First-principles data

Compound, Space group, System, Theory, Remark, Result, experiment
titanium(III) oxychloride, Pmmn, -, r2SCAN+rVV10, -, volume 16.9 Å³ per atom, volume = 17.14 Å³/atom (diffraction)
Fe2SeS3, P21, -, r2SCAN+rVV10, -, energy of formation -0.48 eV per atom, -
Ac5SbSe4, R-3m, -, r2SCAN+rVV10, -, mean binding energy of F in the voids 5.67 eV per atom; swelling on filling with F 4.6 %; energy above rivals once filled with F 67 meV per atom; mean binding energy of the F that fills it 5.67 eV; size of the change of volume for each F atom added 7.5 Å³; F atoms taken up per formula unit 2, -
YPt2B, P6_222, spin-unpolarized, PBE, -, volume 16.5 Å³ per atom, -
NiFeO(PO4), C2/c, share: 15, HSE06 with 15% exact exchange, -, band gap by HSE06 with 15% exact exchange 1.98 eV, -
Fe3Ir2, P4/m, -, r2SCAN, -, density 13.83 g/cm³; energy above competing phases 27 meV/atom; cohesive energy 5.81 eV/atom; states at Fermi level 0.40 per eV per atom, -
EuSeO3, Pmn2_1, -, r2SCAN, -, volume 17.0 Å³ per atom, -
CrGeSbO6, P42nm, -, r2SCAN+U, -, volume 10.3 Å³ per atom, -
Li9Sm3Zn4, P4/mmm, -, r2SCAN, 4f moments left out, net moment 0.02 μB per atom, -
KIn2NbS4, I-42m, -, r2SCAN, -, volume 28.0 Å³ per atom, -
Lu7Ir5Te8, Amm2, -, r2SCAN, -, density 10.36 g/cm³; cohesive energy 5.30 eV/atom, -
Sc3Hf2Si3, P6_3/mcm, -, r2SCAN, -, net moment 0.00 μB per atom, -
lanthanum dibromide, I4/mmm, -, PBE, -, net moment 0.00 μB per atom, -
rock-salt silver(I) chloride, Fm-3m, -, r2SCAN, -, electronic permittivity by r2SCAN 4.63, electronic permittivity = 3.92 (298 K)
KPd3Br7, R3, -, r2SCAN+rVV10, -, density 5.09 g/cm³; energy above competing phases 49 meV/atom; cohesive energy 2.88 eV/atom, -
calcium fluoride, Pnma, -, HSE06, -, volume 12.6 Å³ per atom, CaF2 (Fm-3m): volume = 13.59 Å³/atom (diffraction)
SrMg, Pm-3m, -, r2SCAN, -, net moment 0.00 μB per atom, -
tellurium dioxide, P4_2/ncm, -, HSE06, -, theoretical band gap 4.13 eV, "TeO2 (P41212): band gap = 3.58 eV (powder, 295 K, diffuse reflectance)"
MgFeO2, P-1, -, r2SCAN+U, -, net moment 0.50 μB per atom, -
CsCrBr2Cl, P4/mmm, -, r2SCAN+rVV10, -, net moment 0.80 μB per atom, -
RbAuO, I4/mmm, -, r2SCAN+rVV10, -, density 7.08 g/cm³; energy above competing phases -35 meV/atom; cohesive energy 3.43 eV/atom, -
Zn3Ga2Te6, C2, -, r2SCAN, -, volume 30.0 Å³ per atom, -
chalcopyrite zinc germanium nitride, -, -, HSE06, -, net moment 0.00 μB per atom, -
Ba2N2(CN2), P2/c, -, r2SCANh, -, theoretical least direct gap 1.53 eV; density 4.17 g/cm³, -
CaBeSiO4, Cc, -, r2SCAN, -, density 3.05 g/cm³; cohesive energy 6.31 eV/atom, -
AuAlS2, R-3m, -, r2SCAN, -, volume 19.4 Å³ per atom, -
CsSrCo4O7, R3, -, r2SCAN+U, -, largest atomic moment 2.74 μB; magnetisation 0.06 T; lead of parallel spins over the best other order -95 meV per magnetic atom, -
double perovskite La2MgIrO6, -, -, r2SCAN, -, volume 12.4 Å³ per atom, -
VCr2Os2, I4/mmm, -, PBE, -, shear modulus 118 GPa; Young's modulus 311 GPa, -
AgBaSF, P4/nmm, -, HSE06, -, energy of formation -2.19 eV per atom, -
Sr2BiFeO6, R32, "double counting: following, kelvin: 600", PBEsol+DMFT at 600 K, -, "magnetic ions' share of the states at the poorer edge of the gap by DMFT, taken as 0 if there is no gap or a wide band sets it 0.0 %", -
CaCdBrF3, R3m, -, r2SCAN, -, density 4.60 g/cm³; energy above competing phases 60 meV/atom; cohesive energy 4.14 eV/atom, -